DFT results

stibivanite-2M (O5Sb2V); r²SCAN+U+rVV10; density: 5.40 g cm⁻³; formation energy ΔEcp relative to the most competing phases: 31 meV per atom [observed: density = 5.26 g/cm³ (stibivanite-2M, calculated from X-ray cell)]
vacancy-ordered double perovskite Cl6K2Pd; HSEsol; enthalpy of formation: -1.29 eV per atom [observed: formation enthalpy = -1187 kJ/mol (single crystal, 298 K)]
AgMoNbO6 (space group Pnma); r²SCAN+rVV10; average volume per atom: 13.4 Å³ per atom
Cu5Fe3S7 (space group R3); DFT-r2SCAN; enthalpy of formation: -0.44 eV per atom
Y4Mn5Ga3 (space group C2/m); r²SCAN+rVV10 (remark: the magnetic order is undecided); net magnetization: 0.00 Bohr magnetons per atom
K2Pb2Si2O7 (space group P-3); DFT-PBE; calculated band gap Eg: 3.11 eV
Be3KLi2P3 (space group P63/mmc); r²SCAN+rVV10; shear modulus μ: 44 GPa; Young's modulus E: 104 GPa
Mn3Ru (space group Fm-3m); DFT-r2SCAN; density: 7.88 g cm⁻³; cohesive energy Ec: 4.11 eV per atom; N(EF): 0.61 per eV per atom
Bi3Cd2Sn (space group Imm2); DFT-r2SCAN; average volume per atom: 37.4 Å³ per atom
BiF4Tl (space group I41/amd); DFT-r2SCAN; net magnetization: 0.00 Bohr magnetons per atom
CaCe(AsO4)2 (space group I-4m2); DFT-r2SCAN; density: 4.69 g cm⁻³; formation energy ΔEcp relative to the most competing phases: -17 meV per atom; cohesive energy Ec: 5.27 eV per atom
Al3ClNa4O12Ti3 (space group P1); DFT-r2SCAN; average volume per atom: 13.9 Å³ per atom
ordered Sb2Te1.5Se1.5 (space group R3m); r²SCAN+rVV10; enthalpy of formation: -0.21 eV per atom
FeO2H (space group Pnnm); DFT-PBE; average volume per atom: 8.1 Å³ per atom [observed: FeO2H (Cmc21): volume = 9.31 Å³/atom (diffraction)]
CuCl (space group P3), no spin; DFT-r2SCAN; density: 3.09 g cm⁻³; cohesive energy Ec: 3.12 eV per atom [observed: CuCl (F-43m): cohesive energy = 596 kJ/mol (heats of formation); CuCl (nantokite, F-43m): density = 4.136 g/cm³ (298 K)]
Dy2NiO4 (space group Cmce); r²SCAN+U; density: 8.81 g cm⁻³; formation energy ΔEcp relative to the most competing phases: 127 meV per atom
SeTeW (space group Cm); DFT-HSE06; calculated Eg (direct): 1.62 eV
AsMn2TeTl (space group I4mm); DFT-r2SCAN; density: 6.50 g cm⁻³; cohesive energy Ec: 3.18 eV per atom
ordered TiSe0.5S1.5 (space group Cm); r²SCAN+rVV10; enthalpy of formation: -1.46 eV per atom
AsLa5Sb3 (space group P63/mcm); DFT (LDA); average volume per atom: 28.7 Å³ per atom
Heusler PbPd2Sc; DFT-r2SCAN; shear modulus μ: 27 GPa; Young's modulus E: 77 GPa
K2ZnSiTe4 (space group C2); DD-r²SCANH with spin-orbit coupling; bandgap difference (lowest direct − fundamental, DD-r2SCANH): 0.50 eV
Co2KSe2 (space group Pnma); r²SCAN+rVV10; density: 5.17 g cm⁻³; formation energy ΔEcp relative to the most competing phases: 122 meV per atom; cohesive energy Ec: 3.76 eV per atom; N(EF): 0.23 per eV per atom
CaCuFSb (space group P4/nmm); DFT-r2SCAN; net magnetization: 0.00 Bohr magnetons per atom
Bi2O2S (space group Pnma); r²SCAN+D4; average volume per atom: 17.7 Å³ per atom
B4MnNp (space group Pbam); DFT-r2SCAN; enthalpy of formation: -0.57 eV per atom
HORb (space group Cmc21); DFT-HSE06; average volume per atom: 16.3 Å³ per atom
Ag2BaSe2 (space group I4/mmm); HSEsol; average volume per atom: 24.1 Å³ per atom
TlCuRe2O8 (space group P-3m1); r²SCAN+rVV10; density: 6.24 g cm⁻³; formation energy ΔEcp relative to the most competing phases: 56 meV per atom; cohesive energy Ec: 5.28 eV per atom
spinel CaFe2O4; r²SCAN+U+rVV10; density: 4.23 g cm⁻³ [observed: CaFe2O4 (Pnma): density = 4.68 g/cm³]
CoLi2O2 (space group P-4m2); DFT-r2SCAN; max. atomic moment: 2.32 Bohr magnetons; saturation magnetization: 0.00 T; energy by which FM order is favored over the best competing order: -92 meV per magnetic atom
EuNiP (space group P63/mmc); DFT-r2SCAN; max. atomic moment: 6.67 Bohr magnetons; saturation magnetization: 1.39 T; magnitude of the spin polarisation P at the Fermi energy: 79 %; energy by which FM order is favored over the best competing order: 12 meV per magnetic atom